Calculated properties

When unstrained Cu (Fm-3m) is measured, the volume is 11.81 Å³/atom (diffraction).
Q: What does r2SCAN+D3(BJ)-ATM give for cubic copper in Fm-3m (uniaxial strain ε = -2% along [001])?
A: The average volume per atom is 11 Å³/atom.